Benchmark for Mg2Al4Si5O18 (Cccm)

Lattice thermal conductivity at 300 K
- calculated, r2SCAN: 6.9 W/(m K)
- measured: 4 W/(m K) (thermal conductivity, cordierite, 298 to 573 K)
- measured: 3.22 W/(m K) (thermal conductivity, cordierite)
- measured: 3.2 W/(m K) (thermal conductivity, cordierite, 293 K)

Volume
- calculated, r2SCAN: 13.42 Å³/atom
- measured: 13.37 Å³/atom (diffraction)
- measured: 13.36 Å³/atom (diffraction)

Young's modulus
- calculated, r2SCAN: 144 GPa
- measured: 139 GPa (cordierite, ceramic)
- measured: 120 GPa (cordierite, ceramic)

Static dielectric constant
- calculated, r2SCAN: 4.69
- measured: 4.5 (cordierite, ceramic, approximate, microwave frequency)
- measured: 5 (cordierite, 298 K, at 1 MHz)

Density
- calculated, r2SCAN: 2.5 g/cm³
- measured: 2.5 g/cm³ (cordierite)
- measured: 2.51 g/cm³ (cordierite, synthetic, X-ray density)
- measured: 2.505 g/cm³ (lo-cordierite, orthorhombic, 298 K)

Poisson's ratio
- calculated, r2SCAN: 0.32
- measured: 0.31 (cordierite, ceramic, 296 K)

Shear modulus
- calculated, r2SCAN: 54 GPa
- measured: 45 GPa (cordierite, ceramic)
- measured: 54 GPa (cordierite)

Formation energy
- calculated, r2SCAN: -3.14 eV/atom
- measured: -9113.2 kJ/mol, or -3.257 eV/atom (formation enthalpy, cordierite, 298 K)
- measured: -2177.8 kcal/mol, or -3.2565 eV/atom (formation enthalpy, cordierite, 298 K)